HSE06+D3 gives C3H2F6O4S2 in P21 (at 4 GPa) an average volume per atom of 10.4 Å^3/atom. As measured, C3H2F6O4S2 (P21) at ambient pressure has a volume of 13.13 Å³/atom (294 K, diffraction).